Computed values

Ge2Sn5Si [Cmm2], -1.5% biaxial strain in the (001) plane | GFN1-xTB (tight binding) (remark: doubtful: it relaxed to a cell whose proportions differ from the given one's by over 8%) | strain energy E_s 2.762 meV per atom | mean in-plane stress σ_∥ (positive = tensile) -1.057 GPa
Sr₂Rh₃Zn [R3̄m, #166] | r2SCAN+SOC | cell volume per atom 19.1 Å^3/atom
Sc₃SbSe₂Te₄ [R3m, #160] | rVV10 | enthalpy of formation -1.03 eV/atom
KBiS₂ [P3̄m1, #164] | r2SCAN meta-GGA | cell volume per atom 27.6 Å^3/atom [observed: KBiS2 (R-3m): volume = 27.18 Å³/atom (293 K, diffraction)]
Pt₃S₄O₂ [R3, #146] | r2SCAN+D3(BJ) | ρ 8.598 g/cm³ | average nearest-neighbor distance 2.233 Å | unit cell dimension a 5.894 Å | c-axis lattice parameter 14.36 Å | average nearest-neighbor distance around O (CN = 3) 2.165 Å | average nearest-neighbor distance around S (CN = 3) 2.326 Å
Cd4S3Se [I4/mmm] | r2SCAN meta-GGA | cell volume per atom 21.0 Å^3/atom
SrMgAl₃ [I4̄m2, #119] | revTPSS | cell volume per atom 23.2 Å^3/atom
Ta3GeC [Cmcm] | HSE03 | density of states within about 0.2 eV of the Fermi energy 0.325 states/eV per atom
BaCuSb [P6̄m2, #187] | PET-OMAD-S (machine-learned potential) | cell volume per atom 28.2 Å^3/atom
YNiHgSn₂ [I4̄m2, #119] | HSE06 hybrid DFT | min. optical phonon freq. at Γ (imag. as negative) -42.43 cm⁻¹
ScAl₂N₃ [P3m1, #156], under 12 GPa pressure | DFT (PBEsol) | cell volume per atom 11.0 Å^3/atom
In2SbBi [I-42d] | DFT (PBEsol) (remark: without LO-TO splitting) | highest optical phonon frequency at Γ 169 cm⁻¹
ScMnAsO [P4/nmm, #129], ε_biax = +1% in the (001) plane | HSE06 hybrid DFT | density of states within about 0.2 eV of the Fermi energy 0.145 states/eV per atom | spin polarisation near the Fermi level 16.56 % | highest spin magnetic moment among all atomic sites 4.399 μ_B | strain energy E_s 1.727 meV per atom | mean in-plane stress σ_∥ (positive = tensile) 1.712 GPa
Au₂InZn₃ [P4̄m2, #115] | SOGGA (remark: doubtful) | density of states within about 0.2 eV of the Fermi energy 0.316 states/eV per atom
Rb₂AuLiSe₂ [C2/m, #12] | WC | calculated band-gap energy 1.78 eV
SnPb₂O₄ [P1, #1] | DFT-LDA | calculated band-gap energy 2.09 eV
AgZn₂InSe₄ [I4̄2m, #121] | DFT (PBEsol) | average electron effective mass 0.05 m0
glaserite-type K₃ScV₂O₈ | DSH | calculated min. direct gap 6.988 eV
BiAg₂GaS₄ [I4̄, #82] | MS-B86bl | cell volume per atom 25.2 Å^3/atom
CaAs₂ [P2₁/m, #11] | rVV10 (remark: doubtful: it includes the strain energy of another functional's geometry) | enthalpy of formation -0.72 eV/atom
Bi₂SnTe [I4̄2d, #122] | DFT (PBEsol) | cell volume per atom 40.9 Å^3/atom
CsRbCa₂As₂ [P4mm, #99] | WC | orientationally averaged effective hole mass (harmonic average) 0.869 m0
RbSi2N2I3 [Pmmn], on the lattice of RbC2N2I3 | r2SCAN meta-GGA | density of states within about 0.4 eV of the Fermi energy 0.460 states/eV per atom
PbAl₂S₄ [I422, #97] | HSE06 hybrid DFT | enthalpy of formation -1.05 eV/atom